Zr4SeS in C2/m was studied in optPBE-vdW (remark: doubtful: it includes the strain energy of another functional's geometry), where its E_form equals -1.01 eV atom⁻¹.
Within GGA-PBEsol, GaGe2Ni2Si in P1, no. 1 is found to have an E_form of -0.33 eV atom⁻¹.
Ti3Si in Pmmn was studied in TPSS, where its E_form equals -0.51 eV atom⁻¹.
Ge2Hf in Cmcm, no. 63 was studied in PET-MAD-S 1.6 (machine-learned potential), where its E_form equals -0.47 eV atom⁻¹.
Mn2Co2SiGe in P-6m2 (1 + 1 superlattice) was studied in MACE-MPA-0 (machine-learned potential), where its E_form equals -0.33 eV atom⁻¹.
Within HSE, ScSb in P63/mmc (remark: doubtful: it includes the strain energy of another functional's geometry) is found to have an E_form of -1.14 eV atom⁻¹. Experiment gives ScSb (Fm-3m) a formation enthalpy of -224 kJ/mol (298 K, direct synthesis calorimetry).
Within HSE, D019 Ir3W (remark: doubtful: it includes the strain energy of another functional's geometry) is found to have an E_form of -0.41 eV atom⁻¹.
ZrMnGaC in P-6m2 was studied in PET-OMat-S (machine-learned potential), where its E_form equals -0.39 eV atom⁻¹.